DFT results

* hexagonal La<sub>2</sub>O<sub>3</sub>, strained +3.6% in shear between [1-100] and [0001]: HSE calculated band gap 5.26 eV [observed: unstrained La2O3 (P-3m1): band gap = 6.0 eV]
* SrCa3Ag6Ga2 in R3m: r2SCAN+SOC calculated band gap 0.00 eV
* cubic AgTeF<sub>6</sub> in Fm-3m, #225, under biaxial strain of +2.4% in the (111) plane: HSE calculated band gap 0.00 eV
* rhombohedral GeHfO<sub>3</sub> in R3m, #160: HSE calculated band gap 4.74 eV
* hexagonal CaRu<sub>3</sub>B<sub>2</sub> in P6/mmm, #191, cell parameters taken from CaCo<sub>3</sub>B<sub>2</sub>: SCAN calculated band gap 0.00 eV
* triclinic AlPTeSe<sub>3</sub> in P1, #1: HSE calculated band gap 1.72 eV
* Y2ScInN4 in Pmmm, at 2.5 GPa: mBJ calculated band gap 1.72 eV
* monoclinic NiAs<sub>2</sub> in C2/c, #15, cell parameters taken from PdAs<sub>2</sub>: HSE calculated band gap 0.90 eV [observed: unstrained NiAs2 (β, rammelsbergite, marcasite type, Pnnm): band gap = 0.05 eV (ceramic, approximate thermal gap from 400-500 K data, sintered sample, resistivity versus temperature)]
* monoclinic K<sub>2</sub>PbSTe in P2<sub>1</sub>/m, #11, strained +2.4% in shear between [100] and [010]: HSE calculated band gap 1.66 eV
* L12 CrPd<sub>3</sub> in Pm-3m, #221, strained +4.5% in shear between [110] and [001]: GGA-PBEsol (remark: not the ground state) calculated band gap 0.00 eV
* orthorhombic SrCu<sub>2</sub>O<sub>3</sub> in Cmmm, #65: PBEsol+SOC calculated band gap 0.00 eV
* hexagonal K<sub>3</sub>As in P6<sub>3</sub>/mmc, #194, cell parameters taken from K<sub>3</sub>P: HSE calculated band gap 0.79 eV
* monoclinic Zr<sub>2</sub>CoNi in P2<sub>1</sub>/m, #11, under biaxial strain of -1% in the (001) plane: SCAN+rVV10 calculated band gap 0.00 eV
* monoclinic Mo<sub>3</sub>WO<sub>12</sub> in Cm, #8, under biaxial strain of +2.4% in the (001) plane: vdW-DF calculated band gap 1.40 eV
* monoclinic Mg<sub>2</sub>AuInSe<sub>4</sub> in Cm, #8: HSE calculated band gap 0.70 eV
* tetragonal Sc<sub>4</sub>Bi<sub>3</sub>SbSe<sub>4</sub> in I4mm, #107: r²SCAN calculated band gap 0.00 eV
* trigonal Sn<sub>2</sub>S<sub>3</sub>Te in P3m1, #156, cell parameters taken from Zr<sub>2</sub>S<sub>3</sub>Te: HSE calculated band gap 0.00 eV
* PbSiGe6 in I-4: r2SCAN+SOC calculated band gap 0.00 eV
* orthorhombic La<sub>6</sub>Cu<sub>3</sub>Ni in Amm2, #38, uniaxially strained by +0.5% along [010]: HSE12s+SOC calculated band gap 0.00 eV
* tetragonal TiNbN in P4/nmm, #129: r2SCAN+rVV10 calculated band gap 0.00 eV
* orthorhombic Ba<sub>2</sub>In<sub>2</sub>O<sub>5</sub> in Ima2, #46: DD-PBE0+SOC calculated band gap 2.82 eV [observed: optical gap = 2.94 eV (at an unstated temperature, by diffuse reflectance spectroscopy, on a polycrystal)]
* monoclinic Cu<sub>2</sub>SiS<sub>3</sub>, under biaxial strain of -1.5% in the (001) plane: HSE calculated band gap 2.43 eV [observed: unstrained Cu2SiS3 (Cc): band gap = 2.56 eV (powder)]
* tetragonal TaO in P4/nmm, #129, +2.4% [001] uniaxial strain, lateral dimensions fixed: HSE calculated band gap 0.00 eV
* hexagonal AsTeF in P6<sub>3</sub>mc, #186: HSE calculated band gap 1.81 eV
* CuAu-ordered GaAlAs<sub>2</sub>, at 3 GPa: HSE06@PBE calculated band gap 1.93 eV
* tetragonal GaBP<sub>2</sub> in P-4m2, #115, (110) plane strained biaxially by +2.4%, remaining dimensions unchanged: rSCAN calculated band gap 0.61 eV
* trigonal Hf<sub>3</sub>NbS<sub>8</sub> in P-3m1, #164: HISS+SOC calculated band gap 0.00 eV
* cubic Eu<sub>2</sub>FeH<sub>6</sub> in Fm-3m, #225, under biaxial strain of +0.5% in the (001) plane: GGA-PBEsol calculated band gap 0.00 eV
* K3TaSe3S in Cm: HSE calculated band gap 3.35 eV
* orthorhombic Hf<sub>3</sub>Pb in Cmcm, #63: GGA-PBEsol calculated band gap 0.00 eV
* RbNaTeCl6 in P312, -2.4% uniaxial strain along [1-100]: GGA-PBEsol calculated band gap 3.14 eV
* trigonal V<sub>2</sub>Os in P-3m1, #164: HISS+SOC calculated band gap 0.00 eV